r2SCAN+rVV10 gives La4Tc3O10(OH)4 (C2) a net magnetic moment μ of 0.00 μB/atom.
r2SCAN+U predicts that V2MoO5 (P2/c) has a heat of formation of -2.33 eV/atom.
DFT (r2SCAN) predicts that Sc3AlCrN5 (R3m) has an average volume per atom of 10.2 Å^3/atom.
r2SCAN+rVV10 predicts that NbNi3P3 (Pmmn) (NM calculation) has an average volume per atom of 13.1 Å^3/atom.
r2SCAN+U+rVV10 gives CuSiO3 (Pmma) a D_calc of 4.16 g/cc and an E_hull (compound itself excluded from the hull) of 35 meV/atom.
r2SCANh gives Cs9In5Si7O26 (R3) a net magnetic moment μ of 0.00 μB/atom.
the RPA on formation and cohesion (on r2SCAN's orbitals) gives c-BAs a formation energy E_f at the RPA level of -0.16 eV/atom and an atomisation energy per atom within the random phase approximation (RPA) of 4.37 eV/atom.
DFT (r2SCAN) predicts that LaYO3 (Cm) has an E_hull (compound itself excluded from the hull) of 39 meV/atom and an E_coh of 7.05 eV/atom.
r2SCAN+rVV10 gives orthorhombic TeF6 a net magnetic moment μ of 0.00 μB/atom.
DFT (r2SCAN) predicts that MoNi3As3 (Pbam) has a D_calc of 8.26 g/cc, an E_hull (compound itself excluded from the hull) of 38 meV/atom, an E_coh of 4.30 eV/atom and a D(EF) of 0.39 per eV per atom.
DFT (r2SCAN) gives YbMnSiO5 (P-1) (remark: the magnetic order is undecided) a net magnetic moment μ of 0.07 μB/atom.
DFT (r2SCAN) predicts that Co6Ni2B (P4/mmm) has a largest atomic magnetic moment of 2.13 μ_B, a magnetisation μ0M of 1.37 T, an unsigned degree of spin polarisation at EF of 51 % and a ferromagnetic stabilization energy relative to the lowest competing magnetic order of 16 meV per magnetic atom.
DFT (r2SCAN) gives CuZr2MoN4 (P-6m2) a D_calc of 6.72 g/cc, an E_hull (compound itself excluded from the hull) of 234 meV/atom, an E_coh of 5.99 eV/atom and a D(EF) of 0.21 per eV per atom.
G0W0@r2SCAN gives NaCa3RuO6 (R-3c) (start: r²SCAN) a r2SCAN+G0W0 band gap of 2.62 eV, a minimum spin-conserving direct band gap (r2SCAN+G0W0) of 2.63 eV, an energy separation between spin-up and spin-down conduction band edges from one-shot GW on r2SCAN of 0.00 eV and an energy separation between the spin-up and spin-down valence band maxima in single-shot GW starting from r2SCAN of 0.00 eV.
DFT (r2SCAN) gives GdIn2O4 (P2_1/m) (remark: the magnetic order is undecided) a largest atomic magnetic moment of 6.86 μ_B, a magnetisation μ0M of 0.00 T, an unsigned degree of spin polarisation at EF of 0.00 % and a ferromagnetic stabilization energy relative to the lowest competing magnetic order of -3 meV per magnetic atom.
r2SCAN+DMFT at 600 K predicts that Ge2ReO6 (P-31m) (double counting: following, kelvin: 600) has a DMFT magnetic-ion character of the band-edge states (lesser of the two edge values, 0 if there is no gap or a broad band defines it) of 74 %.
DFT (r2SCAN) predicts that a (100)-oriented surface of V5GaSb2 (I4/mcm) has a surface energy γ of 1.38 J/m².
DFT (r2SCAN) predicts that AlN (Pa-3) has a bulk modulus K of 195 GPa. Experiment gives AlN (P63mc) a bulk modulus of 211 GPa.
DFT (r2SCAN) gives a (10-10)-oriented surface of KBa2BiFe4O10 (P6_3mc) an ionization potential (IP) of 4.64 eV.
DFT (r2SCAN) gives rhombohedral LaNiO3 an average volume per atom of 11.3 Å^3/atom. When it is measured, the volume is 11.25 Å³/atom (diffraction).
DFT (r2SCAN) gives Ni2Al5 (C2/c) a shear modulus G of 58 GPa and an elastic modulus of 149 GPa.
DD-r2SCANH with spin-orbit coupling gives Cs2ZnSn (Cmcm) a calculated band gap Eg of 1.31 eV.
r2SCAN+DMFT at 600 K with U = 5.7 eV, paramagnetic gives Ti2O3 (Pbcn) (u: 5.7, double counting: following, bands: r2scan, kelvin: 600) a charge gap of the paramagnetic DMFT solution of 0.0 eV, a max. long-lived local moment mz (DMFT, PM phase) of 0.72 μ_B and a largest equal-time local moment ⟨m_z²⟩^(1/2) from dynamical mean-field theory (DMFT) of 1.31 μ_B. Experimentally, Ti2O3 (corundum) has a band gap of 0.1 eV (approximate, low-temperature semiconducting phase).
DD-RSH-CAM predicts that AlPO4 (Fmmm) has a calculated band gap Eg of 7.79 eV. Measurements on AlPO4 (phase not stated) find an optical gap of 8.1 eV.
DFT (r2SCAN) predicts that FePd2Al3 (P4/mmm) has a net magnetic moment μ of 0.00 μB/atom.
DFT (r2SCAN) gives Ca5GeP2 (P2_1/m) a calculated band gap Eg of 0.23 eV.
r2SCAN+rVV10 predicts that Nb2O5 (C222_1) has a D_calc of 5.33 g/cc and an E_coh of 6.88 eV/atom. Experimentally, Nb2O5 (phase not stated) has a density of 4.6 g/cm³ (given as specific gravity) and a cohesive energy of 6.79 eV per atom.
r2SCAN+rVV10 predicts that NbCo3P2 (Pmn2_1) has a net magnetic moment μ of 0.45 μB/atom.
DFT (r2SCAN) gives Li3Mn4CuP4 (Pccm) a net magnetic moment μ of 0.00 μB/atom.
G0W0@HSE06 with spin-orbit coupling gives BaSrAu2As2 (Pnnm) (start: HSE06) a class margin from G₀W₀ quasiparticle energies of 0.69 eV, a signed inversion gap at the G0W0 level (negative when bands are inverted) of -0.83 eV and a persistent inversion energy in the single-shot GW approximation of -0.69 eV.
DFT (r2SCAN) predicts that Ag2HfSiO5 (Pm) has an average volume per atom of 13.2 Å^3/atom.
DFT (r2SCAN) gives Ca4HfAs4 (Cmc21) a net magnetic moment μ of 0.00 μB/atom.